DFT results

compound  space group  case  functional  result  observed
Mg₃AsCl₃  Pm3̄m  -  GGA-PBEsol  computed minimum direct band gap 2.191 eV  -
lanthanum silver oxysulfide  Cmme  -  HSE  computed minimum direct band gap 2.814 eV  -
BaTiNiAs2  I-4m2  -  HSE  computed minimum direct band gap 0.479 eV  -
Na₆SrF₈  R3̄  -  B3LYP  computed minimum direct band gap 7.917 eV  -
Zn₂CdMg₂O₅  R3̄m  +1.5% [11̄00] uniaxial strain, lateral dimensions fixed  HSE  computed minimum direct band gap 3.097 eV  -
LiYS2  I-42d  -  GW (G0W0 from r2SCAN)  computed minimum direct band gap 4.964 eV  -
anti-Ruddlesden–Popper Bi₂Ca₄O  -  shear strain of +6.75% between the [001] and [110] directions  PBE0  computed minimum direct band gap 2.376 eV  -
scheelite-type yttrium vanadate  -  under uniaxial strain of -2% in the [001] direction  PBE0  computed minimum direct band gap 5.133 eV  unstrained YVO4 (I41/amd): band gap 3.7 eV (host lattice of activated phosphor)
LiLaCaS₃  C2/m  at the lattice parameters of CaYLiS₃  HSE  computed minimum direct band gap 2.446 eV  -
Mg₂CaH₆  P4/mmm  at the lattice parameters of SrMg₂H₆  vdW-DF-C09  computed minimum direct band gap 2.725 eV  -
InCdGaF6  P312  +2.4% biaxial strain in the (0001) plane  PBE0+SOC  computed minimum direct band gap 4.536 eV  -
Mg₂Sb₂O₇  C2/m  -  HSEsol  computed minimum direct band gap 4.466 eV; harmonic mean of the directional hole effective masses 4.313 m_e; G_VRH 40.23 GPa; VRH Young's modulus 106.1 GPa; ν_H 0.318; polycrystalline longitudinal elastic wave velocity v_l 5.753 km/s  -
chalcopyrite ZnSiAs2  I-42d  -  TASK  computed minimum direct band gap 1.936 eV  smallest direct gap 2.12 eV (chalcopyrite, 300 K, A transition, pseudodirect material)
CdCu₂SiSeTe₃  Cm  under uniaxial strain of -1% in the [100] direction  evGW0@r2SCAN  computed minimum direct band gap 0.953 eV  -
powellite (calcium molybdenum oxide)  -  under uniaxial strain of +1.5% in the [110] direction  HSE  computed minimum direct band gap 5.037 eV; E(ε) − E(0) 0.905 meV atom⁻¹; uniaxial stress σ (positive in tension) 1.444 GPa  unstrained CaMoO4 (I41/a): band gap 3.87 eV (powder, optical band gap)
Zn₂CdMgTe₄  R3m  -  DSH  computed minimum direct band gap 2.398 eV  -